Computed values

In experiments on C11H7N (P21), the volume is 10.20 Å³/atom (100 K, diffraction). monoclinic C11H7N (#4) was studied in rVV10, where its mean atomic volume equals 10 Å^3/atom.
orthorhombic PbSnSe2 (#38) (+1% uniaxial strain along [010]) was studied in r2SCAN+rVV10, where its mean atomic volume equals 28 Å^3/atom.
Within r2SCAN, tetragonal Al2Ni (#140) is found to have a mean atomic volume of 14 Å^3/atom.
Within HSE06, monoclinic Ti2CoAl4 (#8) is found to have a mean atomic volume of 15 Å^3/atom.
monoclinic HfZrN2 (#12) (-1% biaxial strain in the (001) plane) was studied in PET-OMAD-S (machine-learned potential), where its mean atomic volume equals 11 Å^3/atom.
Within LDA, cubic Sc3Sn (#221) is found to have a mean atomic volume of 21 Å^3/atom.
orthorhombic Rb2PdPtO4 (#38) was studied in LDA, where its mean atomic volume equals 20 Å^3/atom.
CoAl6Ge2 (P-62m) (P-62m order with 42% unlike pairs) was studied in PBEsol, where its mean atomic volume equals 16 Å^3/atom.
Within PBEsol, Pt4Ag3 (I4/mmm) is found to have a mean atomic volume of 16 Å^3/atom.
Measurements on ZnS (R3m) find a volume of 19.85 Å³/atom (15-layer polytype, diffraction). 15R-zinc sulfide was studied in rVV10, where its mean atomic volume equals 20 Å^3/atom.
Within PBEsol, ScRuIn5 (P4/mmm) is found to have a mean atomic volume of 21 Å^3/atom.
monoclinic C2N4O4Te3 (#15) (at 6 GPa) was studied in r2SCAN+D3(BJ), where its mean atomic volume equals 14 Å^3/atom.
Within HSE06, tetragonal Fe4CoMn3 (#123) (remark: doubtful) is found to have a mean atomic volume of 14 Å^3/atom.
Within HSE06, monoclinic Ta7VC4 (#6) is found to have a mean atomic volume of 13 Å^3/atom.
Within HSE06, Sr4Al6O12Te sodalite is found to have a mean atomic volume of 18 Å^3/atom.
orthorhombic GaAl2BP4 (#44) was studied in r2SCAN, where its mean atomic volume equals 18 Å^3/atom.
Within r2SCAN+D3(BJ), orthorhombic InAlSe3 (#36) (+1.5% biaxial strain in the (010) plane) is found to have a mean atomic volume of 26 Å^3/atom.
trigonal SrZrTeO6 (#149) was studied in r2SCAN, where its mean atomic volume equals 15 Å^3/atom.
Within r2SCAN, orthorhombic TiNbMoCu (#47) (+1% biaxial strain in the (001) plane) is found to have a mean atomic volume of 16 Å^3/atom.
Within GFN1-xTB (tight binding), tetragonal HfPd8 (#139) is found to have a mean atomic volume of 17 Å^3/atom.
MgCu4P2 (P42/mnm) was studied in MACE-MPA-0 (machine-learned potential), where its mean atomic volume equals 14 Å^3/atom.
Within rigid-ion Morse (force field), Ba6SnO8 (Fm-3m) (+1.5% biaxial strain in the (001) plane) is found to have a mean atomic volume of 21 Å^3/atom.
Experiment gives VCoSi (Pnma) a volume of 12.23 Å³/atom (293 K, diffraction). VCoSi (R-3m) was studied in PBEsol, where its mean atomic volume equals 13 Å^3/atom.
rhombohedral CsNa2As (#166) was studied in r2SCAN, where its mean atomic volume equals 34 Å^3/atom.
Within HSE06, Pu3Si2 (P4/mbm) is found to have a mean atomic volume of 24 Å^3/atom.
Within SevenNet-0 (machine-learned potential), trigonal Sb3Ga3N5As (#156) is found to have a mean atomic volume of 18 Å^3/atom.
monoclinic ZnN6 (#5) (-2% biaxial strain in the (001) plane) was studied in PET-MAD-S 1.6+D3(BJ) (machine-learned potential), where its mean atomic volume equals 14 Å^3/atom.
Experimentally, unstrained SiC (P3m1) has a volume of 10.33 Å³/atom (diffraction). 36H-silicon carbide (#156) (+4.5% uniaxial strain along [0001]) was studied in r2SCAN+D4, where its mean atomic volume equals 11 Å^3/atom.
Within PET-OMat-S (machine-learned potential), tetragonal TaNbAu8Ag2 (#123) (+1.5% uniaxial strain along [001]) is found to have a mean atomic volume of 18 Å^3/atom.
Within r2SCAN, orthorhombic Ni3Pd3AgBi (#38) (spins ferromagnetic) (remark: doubtful) is found to have a mean atomic volume of 15 Å^3/atom.
Within r2SCAN, MgCd4S3Te2 (R3m) (+1.5% uniaxial strain along [0001]) is found to have a mean atomic volume of 29 Å^3/atom.
Experiment gives TlGaTe2 (I4/mcm) a volume of 30.48 Å³/atom (diffraction). TlGaTe2 (Ama2) was studied in HSE06, where its mean atomic volume equals 43 Å^3/atom.